DFT results

Compound	Space group	Case	expt.	Method	Volume per atom [Å³ per atom]
CuAlO2	I-42d, #122	(001) biaxial strain, ε = +1.6%	unstrained CuAlO2 (R-3m): volume 10.04 Å³/atom (diffraction)	rigid-ion Morse (force field)	9.3
Pb2SSe	R-3m	-	-	DFT-PBEsol	27.0
Ge2SeTe	P4/mmm	-	-	AM05	23.8
Cd2SeTe	P-4m2	-	-	DFT-PBE	32.6
Hf3CN2	P2/m, #10	-	-	DFT-r2SCAN	11.8
Ge3Si5C5Sn3	R3m, #160	(0001) biaxial strain, ε = +3%	-	PET-OMat-S (machine-learned potential)	17.4
3R-MoSSe	R3m, #160	-	-	vdW-DF-C09	18.6
Al2PAs	P3m1	-	-	MACE-MPA-0+D3(BJ) (machine-learned potential)	21.4
Sr2AsF	P4/mmm, #123	-	-	DFT (LDA)	24.7
8H-ZnS	-	-	volume 19.71 Å³/atom (8-layer polytype, diffraction)	Stillinger-Weber (force field)	19.7
Lu2MnS4	Fd-3m, #227	-	volume 23.26 Å³/atom (diffraction)	PET-OMat-S+D3(BJ) (machine-learned potential)	22.4
BaCaHf2O6	P4/mmm, #123	-	-	MACE-MPA-0 (machine-learned potential)	14.3
CrTi2TaC4	Cmmm, #65	ε_[001] = +2%, uniaxial	-	DFT-PBE	10.2
CuZnAs	F-43m, #216	(001) biaxial strain, ε = +2%	-	PET-MAD-S 1.6 (machine-learned potential)	16.6
FePtNi6	P4/mmm, #123	ε_[001] = -1.5%, uniaxial	-	DFT-PBE	11.6
KLaSn2O6	P4/mmm, #123	(100) biaxial strain, ε = -0.8%	-	MACE-MPA-0 (machine-learned potential)	13.7
Ge4SSe7	C2	+1% biaxial strain in the (010) plane	-	DFT-r2SCAN	28.1
GaAlN2	Cm, #8	ε_[010] = -0.5%, uniaxial	-	MACE-MPA-0+D3(BJ) (machine-learned potential)	10.9
ScPb2BiO6	Fm-3m, #225	-	-	MACE-MPA-0 (machine-learned potential)	14.7
SiGe	R-3m, #166	(11-20) biaxial strain, ε = -0.5%	-	DFT-PBEsol	21.1
Ti4Co7Ge6	Im-3m, #229	-	-	DFT (LDA)	12.3
ThPb3	Pm-3m, #221	-	volume 28.61 Å³/atom (diffraction)	DFT-PBEsol	28.3
Ga5Al3N8	Cm, #8	(001) biaxial strain, ε = -1.2%	-	DFT-PBE	11.1
AgCu3Ni2Sn2	Pm	-	-	DFT-r2SCAN	14.2